Simulation summary

| Formula | Space group | experiment | Functional | Result |
|---|---|---|---|---|
| MgCu2-type YFe2 | - | ordered moment = 1.77 μB (cubic, for Fe, from net magnetization and neutron Y moment) | r2SCANh | μ_spin(Y) 0.69 Bohr magnetons; μ_spin(Fe) 2.90 Bohr magnetons |
| hcp yttrium | P63/mmc | - | r2SCANh | μ_spin(Y) 0.44 Bohr magnetons |
| Y2Fe14B | P42/mnm | ordered moment = 2.8 μB (for Fe, 8j2 site, neutron diffraction) | r2SCAN meta-GGA | μ_spin(Y) 0.39 Bohr magnetons; μ_spin(Fe) 2.96 Bohr magnetons; μ_spin(B) 0.24 Bohr magnetons |
| YFe3 | R-3m | ordered moment = 1.77 μB (polycrystal, for Fe, 2 K, mean over Fe sites) | vdW-DF3-opt2 | μ_spin(Y) 0.24 Bohr magnetons; μ_spin(Fe) 2.07 Bohr magnetons |